Computed values

compound	space group	case	functional	remark	result	experiment
B2 PdCu	Pm-3m	-	r2SCAN	-	cell volume per atom 13 Å3/atom	volume = 13.34 Å³/atom (diffraction)
rock-salt CaSe	Fm-3m	+2% uniaxial strain along [001]	MACE-MPA-0+D3(BJ) (machine-learned potential)	-	elastic strain energy 3.423 meV per atom; σ_uniaxial (tensile > 0) 2.061 GPa	-
wurtzite GeC	P63mc	+2% biaxial strain in the (0001) plane	GFN1-xTB (tight binding)	-	elastic strain energy 11.51 meV per atom; average of the two in-plane principal stresses (tension taken as positive) 7.168 GPa	-
AlBNP	P3m1, #156	+2.4% equibiaxial strain in (0001), other strain components zero	PW91	-	elastic strain energy 17.12 meV per atom; average of the two in-plane principal stresses (tension taken as positive) 9.185 GPa	-
CuAu-ordered Ga0.5Al0.5N	-	-1% biaxial strain parallel to (001)	PBEsol	-	C33 296.0 GPa; C44 161.7 GPa; elastic strain energy 2.065 meV per atom; Poisson's ratio (Voigt–Reuss–Hill average) 0.269; vL (polycrystal) 8.575 km/s; transverse elastic wave velocity in the polycrystal 4.821 km/s	-
α-Ta2C	P-3m1	-2.4% biaxial strain in the (0001) plane	PBEsol	-	cell volume per atom 13 Å3/atom	unstrained Ta2C (P-3m1): volume = 13.77 Å³/atom (293 K, diffraction)
Heusler GaNi2Ti	Fm-3m, #225	-	PBEsol	-	D_calc 7.963 g/cc; average nearest-neighbor distance ⟨dNN⟩ 2.515 Å; unit-cell parameter a 5.809 Å; average distance from the Ti site to its 8 nearest neighbors 2.515 Å	a = 5.88 Å (diffraction)
L12 TaIr3	Pm-3m	-	SCAN	-	cell volume per atom 14 Å3/atom	volume = 14.67 Å³/atom (diffraction)
InP	-	-	HSE06@PBE	-	calculated electronic band gap 1.3 eV	band gap = 1.35 eV (sphalerite, at Γ)
reidite (ZrSiO4)	-	-	PBEsol	-	unit-cell parameter a 4.739 Å; unit cell dimension c 10.46 Å; D_calc 5.181 g/cc; average nearest-neighbor distance ⟨dNN⟩ 1.740 Å	a = 4.734, c = 10.51 Å (diffraction), density = 5.19 g/cm³ (scheelite type)
SnGa2Li	Fm-3m, #225	fixed LiAg2Sn cell	PBEsol	without LO-TO splitting	highest optical phonon frequency at Γ 246 cm⁻¹	-
delta′-NbN	P6_3/mmc, #194	-1% biaxial strain parallel to (0001)	SevenNet-0 (machine-learned potential)	without LO-TO splitting	highest optical phonon frequency at Γ 522 cm⁻¹	-